trigonal AlIn2N2As (P3m1, No. 156), neutral nitrogen vacancy (V_N) (next to 4 In), 24-atom cell | DFT-PBEsol | density of states within about 0.4 eV of the Fermi energy: 0.171 states/eV per atom
monoclinic gallium(III) sulfide (Cc, No. 9), bismuth at the sulfur position (Bi_S) (site 2 of 3), 1 in 18 | DFT-r2SCAN | total magnetic moment per cell: 1 Bohr magnetons | maximum atom-resolved spin moment: 0.389 Bohr magnetons
orthorhombic Pb2Pd3Te2 (Pmmn, No. 59) | DFT-r2SCAN | unit cell dimension a: 5.988 Å | b lattice parameter: 8.668 Å | c lattice constant: 6.596 Å; vs measured: a = 5.938, b = 8.599, c = 6.317 Å (diffraction, on the paper's own axes)
CuIrCl6 (C2/m) | r2SCAN+D3(BJ) | density of states within about 0.4 eV of the Fermi energy: 0.431 states/eV per atom | spin polarisation in the vicinity of the Fermi level: -56.93 % | maximum atom-resolved spin moment: 0.564 Bohr magnetons
tetragonal Al7Ba2Ge (P-4m2, No. 115) | DFT-HSE06 | density of states within about 0.4 eV of the Fermi energy: 0.231 states/eV per atom
Al4Ag2La3, (001) surface slab, about 8 Å thick (on the ordered crystal's own axes), with Zn for the outermost Al | DFT-PBEsol | electron work function: 3.06 eV
Cu6GaO8 (I4/mmm), Co substituting for Cu, 1 in 12 | HSE12s (remark: doubtful: the cell isn't fully relaxed) | density of states within about 0.4 eV of the Fermi energy: 0.000 states/eV per atom | total magnetic moment per cell: 4 Bohr magnetons | maximum atom-resolved spin moment: 1.846 Bohr magnetons
monoclinic AlNbTaMoC3 (Pm, No. 6) | DFT-PBEsol | density of states within about 0.4 eV of the Fermi energy: 0.364 states/eV per atom | mixing enthalpy with respect to R3m MoNb2AlC3 and R3m MoTa2AlC3: -0.935 meV/atom
tetragonal MoW(100) surface (P4/nmm, No. 129), 8.9 Å film | DFT-PBEsol | γ_surf: 3.35 J/m2
Cu2HfS3 (P21/m) | DFT-PBEsol | E_onset (α = 10 μm⁻¹): 1.810 eV | power reflection coefficient at 589 nm: 38.94 % | n at 589 nm: 3.951 | imaginary part of the refractive index at 589 nm: 1.171 | n at 193 nm: 2.158 | imaginary part of the refractive index at 193 nm: 1.605
BiSb3Si6S18 (P3) | DSH | theoretical electronic band gap: 3.30 eV
orthorhombic Cr2W3V3(010) surface (Immm, No. 71), 4.3 Å film | DFT-r2SCAN | nearest-neighbor distance averaged over all atoms: 2.386 Å | extent of the slab's atomic coordinates along the surface normal: 2.123 Å | minimum interatomic distance: 2.266 Å
Sc8AlInBi2N4 (Imm2) | DFT-HSE06 | density of states within about 0.4 eV of the Fermi energy: 0.390 states/eV per atom
Zr3WN6 (Cmc21), neutral Ar interstitial, 40-atom cell | r2SCAN-L | theoretical max. energy gap near EF: 1.350 eV | theoretical occupied-unoccupied gap: 1.350 eV
orthorhombic In7N2PAs4 (Imm2, No. 44), neutral phosphorus self-interstitial (P_i), 28-atom cell, from the pure elements | DFT-r2SCAN | formation energy: 0.52 eV
orthorhombic Zn2MgSSe2(100) surface (Imm2, No. 44), 9.9 Å film | DFT-HSE06 | nearest-neighbor distance averaged over all atoms: 2.395 Å | extent of the slab's atomic coordinates along the surface normal: 8.491 Å | minimum interatomic distance: 2.294 Å